## Ga2Ti6P [P-62m], manganese incorporated on the titanium sublattice (MnTi) (12-fold site), 1/18 substitution
r2SCAN results
lattice constant a: 6.902 Å
lattice constant c: 3.398 Å
mean distance from the doped site to its 12 nearest neighbours: 2.771 Å
change in volume per atom: -1.937 %

## Ti7Al6 [R-3m]
r2SCAN results
lattice constant a: 5.172 Å
lattice constant c: 27.53 Å

## PdNiCuIn2 [P3m1], Ag substituting for Pd (next to 4 Cu, 4 In and 3 Ni), 25% Ag
r2SCAN results
lattice constant a: 4.332 Å
lattice constant c: 10.62 Å
mean distance from the doped site to its 11 nearest neighbours: 2.788 Å
change in volume per atom: 0.945 %

## Y2HfN3 [P-3m1]
r2SCAN results
lattice constant a: 3.347 Å
lattice constant c: 8.300 Å

## NiCoSi [Pnma]
PBEsol results
lattice constant a: 4.916 Å
lattice constant b: 3.649 Å
lattice constant c: 6.985 Å
density: 7.724 g/cm³
mean distance to the nearest neighbour: 2.283 Å
shortest distance between two atoms: 2.278 Å
expt.: a = 4.964 Å (powder, Guinier X-ray diffraction, on the paper's own axes)

## Al6CoRu5 [P4/mmm]
r2SCAN results
lattice constant a: 4.176 Å
lattice constant c: 8.925 Å

## Al2Ga4InN7 [Cm]
r2SCAN results
lattice constant a: 5.547 Å
lattice constant b: 3.203 Å
lattice constant c: 18.53 Å

## HgCa2I4 [R-3m]
r2SCAN+rVV10 results
lattice constant a: 4.436 Å
lattice constant c: 49.74 Å
density: 4.633 g/cm³
mean distance to the nearest neighbour: 3.240 Å
mean spacing of the layers: 16.58 Å

## Hg3S2Se [Cc], Ga substituting for Hg (site 1 of 3), 1 in 18
r2SCAN results
lattice constant a: 7.351 Å
lattice constant b: 12.73 Å
lattice constant c: 7.348 Å
mean distance from the doped site to its 4 nearest neighbours: 2.354 Å
change in volume per atom: -0.551 %

## MoRbBr6 [R-3m]
r2SCAN results
lattice constant a: 10.10 Å
lattice constant c: 9.054 Å
density: 4.112 g/cm³
mean distance to the nearest neighbour: 2.650 Å
mean distance from Mo to its 6 nearest neighbours: 2.501 Å

## Mo3B2 [P4/mbm], lanthanum incorporated on the molybdenum sublattice (LaMo) (12-fold site), 1/18 substitution
PBEsol results
lattice constant a: 6.054 Å
lattice constant c: 3.151 Å
mean distance from the doped site to its 12 nearest neighbours: 2.724 Å
change in volume per atom: 3.205 %

## Ba2Ga3Sn5 [C222]
PBEsol results
lattice constant a: 7.310 Å
lattice constant b: 7.347 Å
lattice constant c: 10.40 Å

## stannite-type SnHgCu2Te4, tungsten incorporated on the tin sublattice (WSn), 1/4 substitution
r2SCAN results
lattice constant a: 6.245 Å
mean distance from the doped site to its 4 nearest neighbours: 2.628 Å
change in volume per atom: -1.321 %

## Cd5Hg2Se7 [P1]
r2SCAN results
lattice constant a: 4.353 Å
lattice constant b: 9.706 Å
lattice constant c: 10.64 Å

## AlGaInAs3 [C2], tin incorporated on the arsenic sublattice (SnAs) (next to 1 Al, 1 Ga and 2 In), 1/18 substitution
r2SCAN results
lattice constant a: 5.814 Å
lattice constant b: 17.59 Å
lattice constant c: 5.847 Å
mean distance from the doped site to its 4 nearest neighbours: 2.671 Å
change in volume per atom: 1.421 %

## YC2 [Fmmm]
PBEsol results
lattice constant a: 5.122 Å
lattice constant b: 5.126 Å
lattice constant c: 6.151 Å
density: 4.645 g/cm³
mean distance to the nearest neighbour: 1.676 Å
mean distance from Y to its 10 nearest neighbours: 2.600 Å
expt.: YC2 (tetragonal, I4/mmm): density 4.53 g/cm³ (theoretical)